Simulation summary

compound & symmetry & system & experimental value & theory & remark & result \\
\hline
orthorhombic GeSc$_{2}$Se$_{2}$Te$_{2}$ & Imm2 & -1% biaxial strain in the (001) plane & - & r2SCANh & - & calculated min. direct gap 0.934 eV \\
hexagonal BN & - & +2% uniaxial strain along [11-20] & - & rev-vdW-DF2 & - & E(ε) − E(0) 8.904 meV per atom; uniaxial stress (tension positive) 15.99 GPa \\
wurtzite MgTe & P63mc & -2.4% biaxial strain in the (0001) plane & - & DFT-PBEsol & without LO-TO splitting & highest optical phonon frequency at Γ 275 cm⁻¹ \\
rhombohedral ordered Mg$_{0.2}$Zn$_{0.8}$S & R3m & +0.5% biaxial strain in the (0001) plane & - & DFT-PBE & - & calculated energy band gap 2.1 eV \\
rhombohedral Al$_{4}$GaPAs$_{4}$ & R3m & +2% biaxial strain in the (0001) plane, other dimensions held & - & DFT (r2SCAN) & - & lowest zone-centre optic mode frequency (negative when imaginary) 53.78 cm⁻¹; mean electronic dielectric constant ε$_{∞}$ 8.791; zero-frequency electronic refractive index (directional average) 2.965 \\
trigonal SiC & P3m1 & at 0.5 GPa & - & DFT-PBE & - & average DOS within approximately ±0.2 eV of the Fermi level 0.179 states/eV per atom \\
rhombohedral CuAlTi$_{2}$O$_{6}$ (copper aluminum titanium oxide) & R3 & -3% uniaxial strain along [1-100], other dimensions held & - & rigid-ion Morse (force field) & without LO-TO splitting & highest optical phonon frequency at Γ 878 cm⁻¹ \\
orthorhombic CaZnCd$_{2}$F$_{8}$ (calcium zinc cadmium fluoride) & Immm & - & - & DFT-PBEsol & - & formation enthalpy -2.6 eV atom⁻¹ \\
orthorhombic intermetallic TiNbAl$_{4}$ & Amm2 & - & - & PET-MAD-S 1.6 (machine-learned potential) & without LO-TO splitting & highest optical phonon frequency at Γ 364 cm⁻¹ \\
monoclinic ordered Sn$_{0.5}$Si$_{0.5}$O$_{2}$ & C2 & +1.6% uniaxial strain along [010], other dimensions held & - & DFT (LDA) & doubtful & hole effective mass (harmonic mean over directions) 4.767 m_0 \\
hexagonal WN & P$\bar{6}$m2 & +2.4% biaxial strain in the (0001) plane, other dimensions held & - & DFT (r2SCAN) & - & average DOS within approximately ±0.2 eV of the Fermi level 0.516 states/eV per atom; mean magnitude of the group velocity on the Fermi surface 6.960 10⁵ m/s; E(ε) − E(0) 29.53 meV per atom; mean in-plane stress σ$_{∥}$ (positive = tensile) 18.66 GPa \\
orthorhombic ordered W$_{0.5}$Mo$_{0.5}$Se$_{2}$ & Pmmn & -0.5% biaxial strain in the (010) plane & - & PET-OMat-S+D3(BJ) (machine-learned potential) & - & mean atomic volume 20 Å³/atom \\
Sr2HfTiO6 & Fm-3m & +0.8% biaxial strain in the (001) plane & - & DFT-PBE & - & E(ε) − E(0) 1.685 meV per atom; mean in-plane stress σ$_{∥}$ (positive = tensile) 2.763 GPa \\
rhombohedral HfWTi$_{3}$C$_{5}$ (hafnium tungsten titanium carbide) & R3m & - & - & DFT-PBEsol & - & formation enthalpy -0.8 eV atom⁻¹ \\
cubic ZrSi (zirconium silicide) & Pm$\bar{3}$m & - & ZrSi (Cmcm): volume = 17.49 Å³/atom (diffraction) & DFT-PBEsol & - & mean atomic volume 18 Å³/atom \\
monoclinic Sc$_{5}$Al$_{2}$P$_{7}$ (scandium aluminum phosphide) & C2/m & -2% biaxial strain in the (010) plane & - & LAK & - & average DOS within approximately ±0.4 eV of the Fermi level 0.088 states/eV per atom \\
HfNbW2Si4 & Pmm2 & - & - & PET-OMat-S (machine-learned potential) & - & formation enthalpy -0.2 eV atom⁻¹ \\
In2B2SbP3 & Fmm2 & - & - & DFT-PBE & - & average DOS within approximately ±0.2 eV of the Fermi level 0.406 states/eV per atom \\
Ag & Fm-3m & +1.5% uniaxial strain along [110] & - & EAM (force field) & - & E(ε) − E(0) 1.107 meV per atom; uniaxial stress (tension positive) 1.328 GPa \\
orthorhombic CdZn$_{2}$Te$_{3}$ (cadmium zinc telluride) & C222$_{1}$ & - & - & bond-order (force field) & - & arithmetic mean of the Voigt and Reuss shear moduli 20.50 GPa; isotropic Young's modulus in the Voigt–Reuss–Hill (VRH) scheme 53.82 GPa; isotropic Poisson ratio (VRH) 0.313; speed of sound (longitudinal, polycrystalline) 3.577 km/s; speed of sound (shear waves, polycrystal) 1.868 km/s; Θ$_{D}$ (elastic) 201.4 K \\
rhombohedral SrZrAs$_{2}$ (strontium zirconium arsenide) & R$\bar{3}$m & - & - & DFT-PBEsol & - & mean atomic volume 24 Å³/atom \\
tetragonal intermetallic Hf$_{2}$Au & I4/mmm & - & a = 3.231, c = 11.606 Å (C11b) & DFT-PBEsol & doubtful & lattice parameter c 11.52 Å \\
rhombohedral BaAl$_{2}$SnO$_{6}$ (barium aluminum tin oxide) & R32 & at 1.5 GPa & - & DFT-PBE & - & ΔV/V -1.069 % \\
trigonal intermetallic GaAl$_{2}$ & P$\bar{3}$m1 & +1.5% shear strain between [1-100] and [0001] & - & MACE-MPA-0 (machine-learned potential) & - & E(ε) − E(0) -0.489 meV per atom; τ$_{shear}$ -0.301 GPa \\